First-principles data

## HfAuCl6 (P-1, no. 2)
HSE06+D3(BJ) results
density of states N(E) averaged over approximately E_F ± 0.2 eV: 0.537 states/eV per atom

## NaLi2O3 (R32, no. 155)
DFT-r2SCAN results
hole eff. mass (directional harmonic avg.): 2.295 m₀
highest Gamma-point phonon wavenumber of the calculated cell: 796.5 1/cm

## Zn2CdTeO6 (R3, no. 146)
r2SCAN+D4 results
formation energy: -1.44 eV/atom

## In2SSe2 (Cm, no. 8)
DFT-PBEsol results
remark: without LO-TO splitting
highest-frequency Γ mode without LO–TO splitting: 288 1/cm

## Na3TeO3F3 (R3)
r2SCAN+D4 results
remark: doubtful
hole eff. mass (directional harmonic avg.): 5.625 m₀

## cubic manganese hexafluorozirconate (Fm-3m, no. 225), +1% isotropic strain within the (001) plane
PET-OMat-S (machine-learned potential) results
V/N: 18.3 A^3/atom

## MoP (Pnma)
DFT-PBEsol results
min. optical phonon freq. at Γ (imag. as negative): 162.4 1/cm

## lithium orthoantimonate (Li3SbO4) (P-43n, no. 218)
TM results
remark: doubtful
hole eff. mass (directional harmonic avg.): 1.618 m₀

## ZnCd3As4P4 (P1)
DFT-r2SCAN results
formation energy: -0.15 eV/atom

## MoPt2 (Immm, no. 71), -0.5% uniaxial deformation along [100]
MEAM (force field) results
min. optical phonon freq. at Γ (imag. as negative): 84.73 1/cm

## SnGeSi2O8 (C2/m, no. 12)
PET-OMAD-S (machine-learned potential) results
B_0: 247 GPa

## La2PdCuGe2 (P-6m2, no. 187), +1.6% uniaxial deformation along [1-100]
SevenNet-0 (machine-learned potential) results
energy relative to the unstrained structure: 1.060 meV per atom
stress along the uniaxial loading direction (positive for tension): 0.944 GPa

## Rb2Li4PSb (Pmm2, no. 25), same cell size and shape as Cs2Li4PSb
PET-MAD-S 1.6 (machine-learned potential) results
remark: without LO-TO splitting
highest-frequency Γ mode without LO–TO splitting: 437 1/cm

## YPdGe2 (R-3m, no. 166)
WC results
V/N: 18.8 A^3/atom

## SrPdFeGe2 (F222, no. 22)
vdW-DF2 results
density of states N(E) averaged over approximately E_F ± 0.4 eV: 0.776 states/eV per atom
spin polarisation near the Fermi level: -25.82 %
largest single-site spin moment (m_max): 2.133 μB

## PtRh2Zn (Cmmm)
DFT-HSE06 results
formation energy: -0.28 eV/atom

## MgCuZnCdSe4 (I-4, no. 82), under 6 GPa
DFT-r2SCAN results
V/N: 22.4 A^3/atom

## GaAl2N3 (I4/mmm, no. 139), under 20 GPa
DFT-HSE06 results
calculated direct band gap: 5.714 eV
expt.: GaAl2N3 (alloy, P63mc): band gap = 4.87 eV (film, optical transmittance and reflectance)

## Ti2PtNiGe2 (R3m, no. 160)
CAM-B3LYP results
calculated energy band gap: 3.60 eV

## BaAlP2O8 (P-3m1, no. 164)
SCAN+rVV10 results
density of states N(E) averaged over approximately E_F ± 0.4 eV: 0.488 states/eV per atom

## Mg3ZnCd (Imm2, no. 44), under 1 GPa
DFT-r2SCAN results
density of states N(E) averaged over approximately E_F ± 0.2 eV: 0.275 states/eV per atom

## Ga4AsP3 (Amm2)
DFT-PBEsol results
V/N: 21.9 A^3/atom

## TaRuCo (P63/mmc, no. 194), under 9 GPa
DFT-r2SCAN results
density of states N(E) averaged over approximately E_F ± 0.2 eV: 0.592 states/eV per atom

## BaMg4Pb2Si (P4/mmm)
DFT-r2SCAN results
min. optical phonon freq. at Γ (imag. as negative): 38.47 1/cm

## full-Heusler Co2FeSi, -3.6% uniaxial deformation along [001]
PBEsol+DMFT results
calculated energy band gap: 0.00 eV

## Fr2MnI2Cl4 (I4/mmm), -0.5% biaxial strain in the (001) plane
DFT-PBEsol results
largest single-site spin moment (m_max): 2.903 μB
energy relative to the unstrained structure: 0.116 meV per atom
average in-plane stress (tensile positive): -0.113 GPa

## Nb2Ru (I4/mmm, no. 139)
DFT-PBEsol results
remark: without LO-TO splitting
highest-frequency Γ mode without LO–TO splitting: 255 1/cm

## BaSrZnTeO6 (Cm, no. 8)
DFT-r2SCAN results
average bond length from Sr to its 5 closest atoms: 2.740 angstrom
average bond length from Ba to its 5 closest atoms: 2.788 angstrom

## ScAgS2 (P-421m, no. 113)
DFT-r2SCAN results
mass density: 4.649 g/cm3
mean distance to the closest neighbouring atom: 2.552 angstrom
a-axis length: 6.354 angstrom
unit-cell edge length c: 3.838 angstrom
average distance from the S site to its 5 nearest neighbors: 2.605 angstrom

## BaIn2H2 (P-3m1)
HSEsol results
density of states N(E) averaged over approximately E_F ± 0.2 eV: 0.031 states/eV per atom
shear modulus (VRH average): 34.55 GPa
VRH Young's modulus: 80.28 GPa
elastic constant C11: 112.3 GPa
elastic constant C12: 26.50 GPa
elastic constant C13: 16.50 GPa

## Cs3RbAu2AsP (Pm, no. 6)
DFT-r2SCAN results
hole eff. mass (directional harmonic avg.): 1.085 m₀

## Al4PAs3 (Pmm2)
DFT-r2SCAN results
formation energy: -0.66 eV/atom